Simulation summary

Task: estimate the LAK result for Nb3Al (Immm) (remark: doubtful: it includes the strain energy of another functional's geometry).
Answer: formation energy -0.2 eV atom⁻¹
Measurements on Nb3Al (Pm-3n) find a formation enthalpy of -77 kJ/mol (powder, 298 K, Knudsen effusion vapour pressure).

Task: estimate the DFT-PBEsol result for HfSiC$_{2}$ (No. 115).
Answer: formation energy 0.0 eV atom⁻¹

Task: estimate the PET-MAD-S 1.6 (machine-learned potential) result for Al4AsP3 (P-4m2).
Answer: formation energy -0.7 eV atom⁻¹

Task: estimate the vdW-DF result for Ti$_{2}$CuAg (No. 123).
Answer: formation energy 0.0 eV atom⁻¹

Q: What does DFT (r2SCAN) give for zircon-type LuVO4 (I41/amd) (remark: doubtful: it includes the strain energy of another functional's geometry)?
A: The formation energy is -3.3 eV atom⁻¹.

Task: estimate the DFT-PBE result for RuCuAl2 (P4/mmm).
Answer: formation energy -0.5 eV atom⁻¹

Q: What does DFT (LDA) give for NbRuPtIr (No. 99)?
A: The formation energy is -0.2 eV atom⁻¹.

Q: What does PET-OMAD-S (machine-learned potential) give for YPd2In (Fm-3m)?
A: The formation energy is -0.8 eV atom⁻¹.

Q: What does DFT-PBE give for MoVN$_{2}$ (No. 187)?
A: The formation energy is -0.8 eV atom⁻¹.

Task: estimate the DFT (LDA) result for Hf$_{4}$C$_{3}$N (No. 221) (remark: doubtful: it includes the strain energy of another functional's geometry).
Answer: formation energy -1.5 eV atom⁻¹

Q: What does DFT (LDA) give for YAlN$_{2}$ (No. 156)?
A: The formation energy is -1.5 eV atom⁻¹.

Task: estimate the DFT (r2SCAN) result for Hf$_{2}$CP (No. 160).
Answer: formation energy -0.6 eV atom⁻¹